{"formula": "orthorhombic CsCrS2", "sg": "Immm", "xc": "PET-OMat-S (machine-learned potential)", "remark": "doubtful: it relaxed to a cell whose proportions differ from the given one's by over 8%; without LO-TO splitting", "highest optical phonon frequency at Γ [cm⁻¹]": 452}
{"formula": "tetragonal VIr4Co3", "sg": "I4/mmm", "xc": "GGA-PBEsol", "remark": "without LO-TO splitting", "highest optical phonon frequency at Γ [cm⁻¹]": 297}
{"formula": "trigonal NaLi2LuP2", "sg": "P-3m1", "xc": "GGA-PBEsol", "remark": "without LO-TO splitting", "highest optical phonon frequency at Γ [cm⁻¹]": 465}
{"formula": "monoclinic C8H18N2O4", "sg": "C2/m", "xc": "rVV10", "remark": "without LO-TO splitting", "highest optical phonon frequency at Γ [cm⁻¹]": 3046}
{"formula": "tetragonal Ca2CdPt4Ge3", "sg": "P-4m2", "xc": "GGA-PBEsol", "remark": "without LO-TO splitting", "highest optical phonon frequency at Γ [cm⁻¹]": 257}
{"formula": "monoclinic HI3", "sg": "P21/m", "xc": "LDA", "remark": "without LO-TO splitting", "highest optical phonon frequency at Γ [cm⁻¹]": 1949}
{"formula": "Ag2Fe2TiSe6", "sg": "P-31m", "xc": "MACE-MPA-0 (machine-learned potential)", "remark": "doubtful: it relaxed to a cell whose proportions differ from the given one's by over 8%; without LO-TO splitting", "highest optical phonon frequency at Γ [cm⁻¹]": 199}
{"formula": "vacancy-ordered double perovskite Rb2PtCl6", "sg": "Fm-3m", "case": "+1% biaxial strain in the (001) plane, other dimensions held", "xc": "GGA-PBEsol", "remark": "without LO-TO splitting", "highest optical phonon frequency at Γ [cm⁻¹]": 337}
{"formula": "Pd6TlSb", "sg": "P4/mmm", "xc": "PET-OMAD-S (machine-learned potential)", "remark": "without LO-TO splitting", "highest optical phonon frequency at Γ [cm⁻¹]": 197}
{"formula": "rhombohedral In4AlSb2As3", "sg": "R3m", "xc": "MACE-MPA-0 (machine-learned potential)", "remark": "without LO-TO splitting", "highest optical phonon frequency at Γ [cm⁻¹]": 300}
{"formula": "tetragonal Sr2WO4", "sg": "I4/mmm", "xc": "MACE-MPA-0 (machine-learned potential)", "remark": "without LO-TO splitting", "highest optical phonon frequency at Γ [cm⁻¹]": 575}
{"formula": "triclinic C11H6ClO3P", "sg": "P-1", "case": "1.5 GPa", "xc": "rVV10", "remark": "without LO-TO splitting", "highest optical phonon frequency at Γ [cm⁻¹]": 3197}
{"formula": "monoclinic CsRb3Cu2Sn2", "sg": "Pm", "xc": "PET-OMAD-S (machine-learned potential)", "remark": "without LO-TO splitting", "highest optical phonon frequency at Γ [cm⁻¹]": 255}
{"formula": "orthorhombic Ru3In2B2", "sg": "Cmmm", "xc": "HSE", "remark": "without LO-TO splitting", "highest optical phonon frequency at Γ [cm⁻¹]": 748}
{"formula": "orthorhombic CoTl2", "sg": "Fddd", "xc": "MACE-MPA-0 (machine-learned potential)", "remark": "without LO-TO splitting", "highest optical phonon frequency at Γ [cm⁻¹]": 145}
{"formula": "hexagonal SiSn", "sg": "P63mc", "case": "+1% equibiaxial strain in (0001)", "xc": "WC", "remark": "without LO-TO splitting", "highest optical phonon frequency at Γ [cm⁻¹]": 342}
{"formula": "monoclinic C7H3F2N", "sg": "P21/m", "case": "2 GPa", "xc": "rVV10", "remark": "without LO-TO splitting", "highest optical phonon frequency at Γ [cm⁻¹]": 3187}
{"formula": "tetragonal ScRhIn5", "sg": "P4/mmm", "xc": "GGA-PBEsol", "remark": "without LO-TO splitting", "highest optical phonon frequency at Γ [cm⁻¹]": 207}
{"formula": "tetragonal Au2CdSiSe4", "sg": "I-42m", "xc": "GGA-PBEsol", "remark": "without LO-TO splitting", "highest optical phonon frequency at Γ [cm⁻¹]": 376}
{"formula": "cubic zinc fluorotitanate", "sg": "Fm-3m", "xc": "vdW-DF2", "remark": "without LO-TO splitting", "highest optical phonon frequency at Γ [cm⁻¹]": 642}
{"formula": "Cd6Ag2Ga", "sg": "P-3m1", "xc": "PET-MAD-S 1.6 (machine-learned potential)", "remark": "without LO-TO splitting", "highest optical phonon frequency at Γ [cm⁻¹]": 135}
{"formula": "cubic Ni8N", "sg": "Fm-3m", "xc": "GGA-PBEsol", "remark": "without LO-TO splitting", "highest optical phonon frequency at Γ [cm⁻¹]": 627}
{"formula": "tetragonal Mn2FePb", "sg": "P4/mmm", "xc": "MACE-MPA-0 (machine-learned potential)", "remark": "doubtful: it relaxed to a cell whose proportions differ from the given one's by over 8%; without LO-TO splitting", "highest optical phonon frequency at Γ [cm⁻¹]": 161}
{"formula": "tetragonal CClN", "sg": "I4mm", "case": "4 GPa", "xc": "optB88-vdW", "remark": "without LO-TO splitting", "highest optical phonon frequency at Γ [cm⁻¹]": 2190, "experiment": "CClN (Pmmn) at ambient pressure: highest zone-centre phonon = 2210 cm⁻¹ (polycrystal, 78 K, Raman)"}